formula  space group  theory  result  measured
omeiite (OsAs2)  Pnnm  OFR2  lattice parameter along the a axis 5.413 Å; b 6.191 Å; c-axis length 3.025 Å  a = 5.406, b = 6.175, c = 2.994 Å (298 K, diffraction, on the paper's own axes)
CrPdO2  R-3m  RPBE  average volume per atom 11.8 Å^3/atom  -